Calculated properties

D022 NbAl$_{3}$, +2% (110) biaxial strain, out-of-plane dimension fixed by v2-sregTM => mean density of states in a window of roughly ±0.2 eV centred on E$_{F}$ 0.168 states/eV per atom, ⟨v$_{F}$⟩ 2.812 10⁵ m/s
Pt2FeCo (Imm2) by RPA@PBEsol (remark: doubtful: it includes the strain energy of another functional's geometry) => heat of formation -0.1 eV/atom
monoclinic C$_{28}$H$_{16}$S$_{2}$ (P2$_{1}$/c, No. 14), at 3 gigapascals by r²SCAN => computed minimum direct band gap 2.053 eV
C5N4 (R3c) by r2SCAN+rVV10 => mean atomic volume 14 Å³ per atom
CuAu-type CuInS$_{2}$, biaxial ε$_{∥}$ = +1.6%, (001) plane by r²SCAN => mean atomic volume 21 Å³ per atom [lab value: unstrained CuInS2 (I-42d): volume = 21.04 Å³/atom (diffraction)]
CaLiGa3 (I-4m2), on the lattice of CaZnGa3 by OFR2 => mean density of states in a window of roughly ±0.2 eV centred on E$_{F}$ 0.336 states/eV per atom
Hf2FeCu (P4/mmm) by PBEsol+SOC => mean density of states in a window of roughly ±0.2 eV centred on E$_{F}$ 0.809 states/eV per atom
Cd4PbTe5 (R-3m), at 1.5 GPa by r²SCAN => relative change in volume ΔV/V$_{0}$ -2.718 %
NiAg2Cu4 (R3m) by GGA-PBEsol => mean density of states in a window of roughly ±0.2 eV centred on E$_{F}$ 0.453 states/eV per atom, degree of spin polarisation around E$_{F}$ -9.04 %
orthorhombic C$_{3}$H$_{7}$NO$_{2}$S (P2$_{1}$2$_{1}$2$_{1}$, No. 19) by r2SCAN+D3(BJ) => cell parameter a 5.394 Å, cell parameter along the b axis 8.080 Å, c-axis lattice parameter 11.89 Å, D$_{calc}$ 1.553 g cm⁻³, mean nearest-neighbor separation 1.147 Å [lab value: a = 5.416, b = 8.143, c = 11.937 Å (30 K, diffraction, on the paper's own axes)]
Ag3HfBr7 (Cm) by r²SCAN (remark: doubtful: it includes the strain energy of another functional's geometry) => heat of formation -1.0 eV/atom
rhombohedral Co$_{3}$Al$_{2}$Se$_{6}$ (R3, No. 146), 120° spin structure by GGA-PBEsol => mean density of states in a window of roughly ±0.4 eV centred on E$_{F}$ 0.694 states/eV per atom, maximum local spin moment 1.492 μ_B, energy relative to the state initialized with parallel spins -44.64 meV per Co atom
tetragonal CuMoFe$_{2}$Pt$_{4}$ (P4/mmm, No. 123), biaxial ε$_{∥}$ = -0.75%, (001) plane by vdW-DF-cx => total magnetic moment per atom 0.8 μB per atom
tetragonal ZnCoSe$_{2}$ (P$\bar{4}$m2, No. 115) by HSE12s => maximum local spin moment 2.663 μ_B
rhombohedral Li$_{2}$CaAg$_{2}$Sb$_{2}$ (R$\bar{3}$m, No. 166), constrained to the Li$_{2}$CaAg$_{2}$As$_{2}$ lattice by GGA-PBEsol => mean density of states in a window of roughly ±0.2 eV centred on E$_{F}$ 0.172 states/eV per atom
V3Mn2ReCo3Pt3 (P-1), -0.75% biaxial strain in the (100) plane by PBEsol+DMFT => computed E$_{gap}$ 0.0 eV
rhombohedral Au$_{2}$NiSn (R3m, No. 160) by SevenNet-0 (machine-learned potential) => heat of formation 0.0 eV/atom
monoclinic Cd$_{2}$Hg$_{2}$ZnSe$_{3}$S$_{2}$ (Cm, No. 8), biaxial ε$_{∥}$ = +1%, (100) plane by AM05 => computed E$_{gap}$ 0.2 eV
orthorhombic Mn$_{3}$FeCo$_{2}$Ni$_{6}$ (Pmm2, No. 25), biaxial ε$_{∥}$ = +1%, (001) plane by HISS => computed E$_{gap}$ 0.0 eV
tetragonal Lu$_{2}$Pt$_{5}$Si$_{2}$ (P4/mmm, No. 123) by PET-OMat-S (machine-learned potential) => bulk elastic modulus 165 GPa
Sc4PAsBi2 (Imma), C2/m order with 46% unlike pairs by GGA-PBEsol => configurational energy relative to the ordered P2/m structure containing 46% unlike pairs 6.574 meV atom⁻¹
rhombohedral TiIn$_{2}$AlO$_{6}$ (R3, No. 146), +2% (0001) biaxial strain, out-of-plane dimension fixed by DFT-LDA => computed E$_{gap}$ 0.0 eV
monoclinic C$_{8}$H$_{6}$Se$_{2}$ (P2$_{1}$/c, No. 14) by r2SCAN+D3(BJ) => mean atomic volume 12 Å³ per atom
cubic Ba$_{2}$GaSbO$_{6}$ (Fm$\bar{3}$m, No. 225) by HSE => D$_{calc}$ 7.161 g cm⁻³, mean nearest-neighbor separation 2.170 Å, cell parameter a 8.049 Å, mean distance between the antimony site and the 6 closest atoms 1.998 Å
Ta3VC4 (Pm-3m), +1.6% uniaxial strain along [001], other dimensions held by GGA-PBEsol => mean density of states in a window of roughly ±0.2 eV centred on E$_{F}$ 0.448 states/eV per atom, E$_{strained}$ − E$_{unstrained}$ 4.748 meV atom⁻¹, stress along the uniaxial loading direction (positive for tension) 9.972 GPa
trigonal BaLa$_{2}$Se$_{3}$ (P$\bar{3}$m1, No. 164) by PET-OMat-S (machine-learned potential) => bulk elastic modulus 53 GPa
orthorhombic NiNb$_{2}$O$_{6}$ (Cmmm, No. 65) by N12 (remark: not the ground state; doubtful: it includes the strain energy of another functional's geometry) => heat of formation -2.1 eV/atom
monoclinic In$_{8}$Al$_{2}$P$_{8}$BiSb (Pm, No. 6) by r²SCAN => D$_{calc}$ 4.840 g cm⁻³, mean nearest-neighbor separation 2.526 Å, cell parameter a 7.312 Å, cell parameter along the b axis 4.233 Å, c-axis lattice parameter 17.37 Å, angle β between the conventional lattice vectors a and c 98.00 deg
VCl$_{3}$, 2D form by GGA-PBEsol => mean density of states in a window of roughly ±0.2 eV centred on E$_{F}$ 0.963 states/eV per atom, degree of spin polarisation around E$_{F}$ 100 %, maximum local spin moment 1.775 μ_B
rhombohedral Mg$_{2}$Cd$_{3}$S$_{3}$Se$_{2}$ (R3m, No. 160) by r²SCAN => computed E$_{gap}$ 1.4 eV
monoclinic SnGeO$_{4}$ (P2$_{1}$/c, No. 14) by r²SCAN => mean atomic volume 11 Å³ per atom
rhombohedral InGa$_{2}$B$_{2}$Bi$_{5}$ (R3m, No. 160), biaxial ε$_{∥}$ = +3.6%, (0001) plane by r²SCAN => mean atomic volume 30 Å³ per atom